First-principles data

hcp Cu, +3% strain applied along the [11-20] axis | EAM (force field) (remark: without LO-TO splitting) | highest optical phonon frequency at Γ 255 cm⁻¹
CdZnO2 [No. 166] | MACE-MPA-0 (machine-learned potential) | E − E(P-4m2) 74.71 meV atom⁻¹
Ba2As2O5 [No. 14] | DFT (PBE) | electron effective mass m* 1.10 m₀
Li2TaNbO6 [No. 148] | SevenNet-l3i5 (machine-learned potential) | ΔH_f -2.57 eV/atom
bcc Fe [Im-3m] | r2SCAN meta-GGA | bulk elastic modulus 180 GPa; vs measured: bulk modulus 169.8 GPa (bcc)
Mg2LaPt9 [No. 166] | PET-OMat-S (machine-learned potential) | isotropic shear modulus μ (Hill approximation) 30.22 GPa | E_VRH 85.31 GPa | elastic stiffness constant C11 242.1 GPa | elastic stiffness constant C12 127.2 GPa | elastic stiffness constant C13 106.5 GPa | elastic stiffness constant C33 284.6 GPa
Ga2SeS [No. 11] | PET-OMAD-S+D3(BJ) (machine-learned potential) | average volume per atom 20.4 Å³ per atom
HfTi2NbSi4 [No. 47], biaxial ε_∥ = -1.2%, (001) plane | MACE-MPA-0 (machine-learned potential) | total energy per atom referenced to zero strain 1.463 meV atom⁻¹ | average of the two in-plane principal stresses (tension taken as positive) -1.276 GPa
tsumoite (BiTe), biaxial ε_∥ = -0.5%, (0001) plane | GFN1-xTB (tight binding) | average volume per atom 30.8 Å³ per atom; vs measured: unstrained BiTe (P-3m1): volume 33.94 Å³/atom (diffraction)
CaZn3O4 [Amm2], +2% biaxial strain in the (010) plane, other dimensions held | rigid-ion Morse (force field) | total energy per atom referenced to zero strain 8.714 meV atom⁻¹ | average of the two in-plane principal stresses (tension taken as positive) 4.828 GPa
Hf2SnSiO8 [No. 119], biaxial ε_∥ = +2%, (001) plane | PBE0 | computed smallest direct gap 6.135 eV
HfTa3Si4 [No. 6] | MACE-MPA-0 (machine-learned potential) | bulk elastic modulus 185 GPa
CePd2Ga2 [No. 129], biaxial ε_∥ = +1.5%, (110) plane | DFT (PBEsol) | length of lattice vector a 4.178 Å | lattice parameter c 10.61 Å | crystal density 8.838 g/cm³ | mean nearest-neighbour distance 2.622 Å | minimum distance from Pd to its nearest neighbors 2.473 Å | first-shell Pd bond distance (max.) 2.538 Å; vs measured: unstrained CePd2Ga2 (P4/nmm): a = 4.425, c = 9.845 Å (polycrystal, 295 K, powder XRD)
Co2Pt3PdSi3 [No. 38], +0.75% strain applied along the [100] axis | DFT (PBEsol) | density of states N(E) averaged over approximately E_F ± 0.2 eV 0.713 states/eV per atom | spin polarization near E_F -69.05 % | maximum atom-resolved spin moment 1.027 μ_B | total energy per atom referenced to zero strain 0.159 meV atom⁻¹ | uniaxial stress (tension positive) 0.529 GPa
ZrAgZnC2 [No. 119], pressure: 1.5 GPa | DFT (PBE) | minimum optical phonon frequency ω_min at the Γ point (imaginary modes negative) 18.30 cm⁻¹
In2Sb2Se3Te3 [Cm] | r2SCAN+rVV10 (remark: doubtful) | electron effective mass m* 0.19 m₀
β-Si3N4, +4.5% shear deformation between [11-20] and [1-100] | DFT (PBEsol) | hole effective mass (harmonic mean over directions) 1.017 m₀ | total energy per atom referenced to zero strain 7.281 meV atom⁻¹ | shear stress component 4.963 GPa
Pd2AuAg [No. 12], pressure: 5 GPa | DFT (PBE) | total DOS at the Fermi energy 0.553 states/eV per atom | average band velocity magnitude at E_F 5.460 10⁵ m/s
CaHg5 [No. 216] | PBE+D3(BJ) (remark: doubtful: it includes the strain energy of another functional's geometry) | ΔH_f -0.18 eV/atom
MgZnO2 [No. 156] | r2SCAN meta-GGA | average volume per atom 11.8 Å³ per atom
NbVCN [No. 25] | DFT (PBE) | crystal density 6.963 g/cm³ | mean nearest-neighbour distance 2.159 Å | length of lattice vector a 2.772 Å | unit-cell edge length b 2.917 Å | lattice parameter c 5.011 Å | V-site bond length averaged over the 6 nearest neighbours 2.148 Å
PtNiSi2 [No. 99], +1% strain applied along the [100] axis | DFT-LDA | density of states N(E) averaged over approximately E_F ± 0.2 eV 0.270 states/eV per atom | average band velocity magnitude at E_F 5.560 10⁵ m/s
HfZrO4 [Pban] | RPBE | ΔH_f -3.29 eV/atom
MgZnSiGeO6 [R3], +3% biaxial strain in the (0001) plane | DFT (PBE) | average volume per atom 10.1 Å³ per atom